DFT results

formula; space group; case; method; remark; result; experiment
CaZn4Te5; I-4m2; -; TASK; -; hole mass (harmonic mean over directions) 0.639 m_e; -
GaAg₂ZnBa; I4mm; -; HSE06 hybrid DFT; -; calculated band gap 0.00 eV; -
BaCs₂H₄; I4/mmm; -; HSE06 hybrid DFT; -; calculated band gap 3.44 eV; -
GaCa₂SbO₆; I4/m; -; r2SCAN meta-GGA; -; highest zone-centre vibration of the computed cell 797.8 cm⁻¹; -
GaIn₂PAs₂; I-4m2; -; PET-MAD-S 1.6 (machine-learned potential); -; volume 25.6 Å³ per atom; -
InAu₂Y₂; Cmmm; -; r2SCAN meta-GGA; -; formation energy -0.87 eV per atom; -
TaBa₂S₂Se₂; I4/mmm; -; r2SCAN meta-GGA; -; resistivity at 300 K 87.5 μΩ cm; -
K2GeH6; P-3m1; on the lattice of K2SiH6; r2SCAN meta-GGA; -; static dielectric constant 7.2; -
δ-tungsten carbide; -; -; HSE06 hybrid DFT; -; lowest optical phonon at the zone centre (negative if imaginary) 593.3 cm⁻¹; -
Hf₃MgN₄; Pm-3m; -; HSE06 hybrid DFT; -; calculated band gap 0.00 eV; -
In₄CdP₄Se; R3m; applied [1-100]–[11-20] shear of +1.2%; PBE0+SOC; -; "calculated smallest direct gap 1.797 eV; energy relative to the unstrained cell 0.417 meV/atom; shear stress 0.425 GPa"; -
InZn₂Mg₄; R-3m; keeping the Mg₄Au₂In lattice; r2SCAN meta-GGA; -; density of states within about 0.2 eV of the Fermi level 0.353 states/eV per atom; -
CaZnBr2; R-3m; on the lattice of CaHgBr2; HSE06 hybrid DFT; -; calculated band gap 2.95 eV; -
B1 aluminum nitride; -; -; B1WC; -; calculated smallest direct gap 7.374 eV; AlN (F-43m): smallest direct gap 5.93 eV (film, spectroscopic ellipsometry)
CaSr₃K₂Rb₂As₄; Fmm2; -; DD-r2SCANH; -; calculated smallest direct gap 2.288 eV; -
K₂TeSOF₄; Cm; keeping the Rb₂TeSOF₄ lattice; r2SCAN meta-GGA; without LO-TO splitting; highest zone-center phonon frequency 806 cm⁻¹; -